* SrMgAg2Ga2 (P-3m1, no. 164): optB88-vdW calculated band gap 0.00 eV
* LiSc2NbO6 (R3, no. 146), (0001)-plane biaxial strain: +1.5%: GGA-PBEsol calculated band gap 3.77 eV
* SnO (tin monoxide) (Pmn21, no. 31), (001)-plane biaxial strain: -1%: HSE calculated band gap 2.02 eV; vs measured: unstrained SnO (P4/nmm): band gap = 0.7 eV
* VAu4 (I4/mmm), -1.5% biaxial strain in the (001) plane: HSE03 calculated band gap 0.00 eV
* Ti3Ag (Pm-3n), -2% biaxial strain in the (001) plane: HSE calculated band gap 0.00 eV
* Cu2AgZn (P4mm, no. 99): HISS calculated band gap 0.00 eV
* A15 Nb3Sn (Pm-3n), -1.6% uniaxial strain along [001]: r²SCAN calculated band gap 0.00 eV; vs measured: unstrained Nb3Sn (A15, Pm-3n): band gap = 0 eV (a metal, no gap)
* CuCd2GaTe4 (I-4, no. 82): HSE calculated band gap 1.26 eV
* AgZnInSeS2 (P1, no. 1): r2SCANh calculated band gap 1.29 eV
* BS (boron monosulfide) (Fm-3m, no. 225): HSE calculated band gap 0.00 eV; vs measured: BS (rhombohedral (r-BS), R-3m): optical gap = 3.1 eV (powder, absorption onset at 400 nm, p-type, UV-vis absorption)
* rocksalt barium telluride, at a pressure of 2 GPa: B3PW91 calculated band gap 2.25 eV
* TiRu2Si (Fm-3m, no. 225): LDA calculated band gap 0.00 eV; vs measured: band gap = 0.24 eV (polycrystal)